Calculations on TiSi3C4 [P3m1] with HSE06 hybrid DFT yield a calculated smallest direct gap of 2.174 eV. With mBEEF, we obtain for TaTiSi [I4/mmm] an electronic DOS in a window of about ±0.2 eV centered on the Fermi energy of 0.543 states/eV per atom. With HSE06+BSE, we obtain for KLaO2 [P63/mmc] (remark: doubtful) a lowest direct exciton binding energy of 0.787 eV, a lowest bright exciton energy of 4.514 eV and a BSE refractive index at 589 nm of 1.933. Calculations on HfSiC$_{2}$ [P6$_{3}$mc] with WC yield an atomic volume of 13 Å3/atom. Calculations on Ti$_{2}$InS [R3m] with HSE06 hybrid DFT (remark: doubtful: it includes the strain energy of another functional's geometry) yield a formation energy from the elements of -0.8 eV per atom. Experiment gives Cs2ZrF6 (P-3m1) a volume of 19.81 Å³/atom (diffraction). Calculations on Cs$_{2}$ZrF$_{6}$ [P$\bar{3}$m1] with MACE-MPA-0 (machine-learned potential) yield an atomic volume of 22 Å3/atom. With DFT (PBEsol), we obtain for wurtzite-derived Zn$_{3}$MoN$_{4}$ (remark: without LO-TO splitting) a maximum zone-center phonon frequency (no LO-TO splitting) of 836 cm-1. With rVV10, we obtain for GeSb$_{2}$S$_{4}$ [R$\bar{3}$m] (-3% biaxial strain in the (0001) plane) a calculated smallest direct gap of 0.527 eV. With r²SCAN+D3(BJ), we obtain for thortveitite-type In$_{2}$Si$_{2}$O$_{7}$ (+2% uniaxial strain along [001], other dimensions held) a calculated band gap E$_{g}$ of 3.6 eV. Calculations on CoV2S6 [C2/m] with r²SCAN+D3(BJ) yield a magnetization M of 0.1 μB/atom. With vdW-DF3-opt2, we obtain for NbPdSi [P-62m] (remark: doubtful: it includes the strain energy of another functional's geometry) a formation energy from the elements of -0.6 eV per atom. With HSE06 hybrid DFT, we obtain for TiRuAl$_{6}$ [P4/mmm] an atomic volume of 15 Å3/atom.